DFT results

Task: estimate the PBE+D3 result for Li2Ag2SeTe (P4mm).
Answer: incompressibility 37 GPa

Task: estimate the HSE06@PBE result for AlBP2 (P3m1) (+2% biaxial strain in the (0001) plane, other dimensions held).
Answer: theoretical min. direct gap 1.615 eV

Task: estimate the r2SCAN+rVV10 result for Pb3SSe2 (C2/m) ((001) in-plane biaxial strain of +3.6%).
Answer: theoretical band gap 0.20 eV

Q: What does DFT-r2SCAN give for Au4SnIn (R3) (external pressure of 8 GPa)?
A: The electronic DOS in a window of about ±0.2 eV centered on the Fermi energy is 0.274 states/eV per atom.

Task: estimate the PET-OMat-S (machine-learned potential) result for TiMoN2 (P-6m2) (external pressure of 6 GPa).
Answer: lowest zone-centre optic mode frequency (negative when imaginary) 246.3 cm⁻¹

Q: What does DFT (LDA) give for Mo2RuCu (P4mm)?
A: The electronic DOS in a window of about ±0.2 eV centered on the Fermi energy is 1.018 states/eV per atom and the mean Fermi velocity ⟨v_F⟩ is 2.594 10⁵ m/s.

Q: What does SevenNet-l3i5 (machine-learned potential) give for Pt3PdGeSi3 (Pm) (+1% strain applied along the [100] axis)?
A: The atomic volume is 15.8 A^3/atom.

Experimentally, LiTaO3 (R3c) has a shear modulus of 92.02 GPa (trigonal, 298 K, Hill average of single-crystal elastic constants), a Young's modulus of 200 GPa (approximate value), a C11 of 233 GPa (298 K), a C12 of 47 GPa (trigonal, single crystal, constant electric field), a C13 of 81.2 GPa (trigonal, single crystal) and a C33 of 275.7 GPa (296 K, ultrasonic velocities).
Task: estimate the PET-OMat-S (machine-learned potential) result for ferroelectric lithium tantalate (R3c).
Answer: shear modulus (VRH average) 85.22 GPa, Hill Young's modulus E_H 207.7 GPa, second-order elastic constant C11 219.9 GPa, second-order elastic constant C12 47.76 GPa, second-order elastic constant C13 80.26 GPa and second-order elastic constant C33 262.1 GPa

Experimentally, ZnGeN2 (Pna21) has a highest zone-centre phonon of 785.9 cm⁻¹ (single crystal, polarized micro-Raman).
Task: estimate the DFT-PBEsol result for orthorhombic zinc germanium nitride (remark: without LO-TO splitting).
Answer: ω_max(Γ) 762 cm⁻¹

Q: What does DFT-PBEsol give for HfTiO4 (R-3m) (at 15 GPa)?
A: The atomic volume is 9.4 A^3/atom.

Q: What does DFT-PBE give for CoAgC2 (Amm2) (lattice parameters set to CoAgB2 values)?
A: The electronic DOS in a window of about ±0.2 eV centered on the Fermi energy is 0.534 states/eV per atom and the mean Fermi velocity ⟨v_F⟩ is 2.909 10⁵ m/s.

Task: estimate the DFT-r2SCAN result for Sc5AlN6 (C2/m).
Answer: direction-averaged hole mass m_h (harmonic mean) 0.360 mₑ

Q: What does DFT-PBE give for PdNiGeSi (Pm) (remark: doubtful: it includes the strain energy of another functional's geometry)?
A: The formation energy per atom is -0.39 eV atom⁻¹.

Task: estimate the WC result for FePtNi (Imm2).
Answer: theoretical band gap 0.00 eV

Experiment gives Cr3Ge (A15, Pm-3n) a band gap of 0 eV (a metal, no gap).
Task: estimate the PBE+rVV10L result for Cr3Ge (Pm-3m).
Answer: theoretical band gap 0.00 eV

Task: estimate the DFT-PBE result for Nb4ZnPbC2 (P-6m2).
Answer: formation energy per atom -0.37 eV atom⁻¹